Simulation summary

Crystal; Space group; System; expt.; Method; Remark; Result
Tl5Cl9; R-3c; at 6 GPa; -; PET-OMat-S (machine-learned potential); -; volume 24.5 Å³ per atom
lanthanum disilicide; No. 191; -; -; DFT-PBE; -; "density of states within about 0.2 eV of the Fermi level 0.701 states/eV per atom; mean Fermi velocity 5.812 10⁵ m/s"
beta-copper(II) selenide; -; uniaxial strain ε = +1.5% along [001]; -; DFT-r2SCAN; -; "longest distance from Cu to its first shell of neighbours 2.491 Å; mean transverse strain -0.172 %"
Ru₂CoPdSi₈; No. 166; -; -; SevenNet-0 (machine-learned potential); without LO-TO splitting; highest zone-center phonon 350 cm⁻¹
hafnium oxide; No. 137; -; HfO2 (phase not stated): band gap = 5.8 eV; DFT-HSE06; -; computed band gap 6.31 eV
Ti₃V₃Al₂C₄; No. 156; constrained to the Ti₃Ta₃Al₂C₄ lattice; -; WC; -; density of states within about 0.4 eV of the Fermi level 0.495 states/eV per atom
CoFe; Cmmm; -3% biaxial strain in the (001) plane, other dimensions held; unstrained Fe0.5Co0.5 (B2, Pm-3m): ordered moment = 3 μB (for Fe, ordered alloy, approximate value, polarised neutron diffraction); DFT-PBEsol; -; "density of states within about 0.2 eV of the Fermi level 0.959 states/eV per atom; spin polarisation near the Fermi level -55.36 %; largest spin moment on one atom 2.432 μB; energy relative to the unstrained cell 36.83 meV/atom; mean in-plane stress, positive in tension -17.73 GPa"
Co4AlSi; P-6m2; -; -; DFT (LDA); doubtful: it includes the strain energy of another functional's geometry; formation energy -0.34 eV per atom
Os₂B₃C; No. 31; -; -; DFT-PBE; -; formation energy 0.20 eV per atom
Pt₃Fe; No. 123; +2.4% (001) biaxial strain; unstrained Pt3Fe (Pm-3m): ordered moment = 3.3 μB (for Fe, neutron diffraction); PW91; -; "density of states within about 0.4 eV of the Fermi level 0.922 states/eV per atom; largest spin moment on one atom 3.358 μB"
Hf4Co7Ge6; Im-3m; -0.75% biaxial strain in the (110) plane; -; DFT-PBE; -; "density of states within about 0.4 eV of the Fermi level 0.469 states/eV per atom; energy relative to the unstrained cell 2.156 meV/atom"
hcp Mg; P63/mmc; at 6 GPa; Mg (P63/mmc) at ambient pressure: volume = 23.79 Å³/atom (diffraction); revTPSS; -; volume 20.0 Å³ per atom
spinel cobalt rhodite; -; -; -; PBE+U; -; volume 11.3 Å³ per atom
MgGeN2; P3m1; -; -; mBJ; -; electron effective mass 0.23 electron masses
TaSnSe₄; -; ultrathin sheet; -; DFT-PBE; doubtful: it includes the strain energy of another functional's geometry; formation energy -0.53 eV per atom
sinoite (disilicon dinitride oxide); -; uniaxial strain ε = +2% along [100]; -; PET-MAD-S 1.6+D3(BJ) (machine-learned potential); -; lowest optical phonon at the zone centre (negative if imaginary) 187.6 cm⁻¹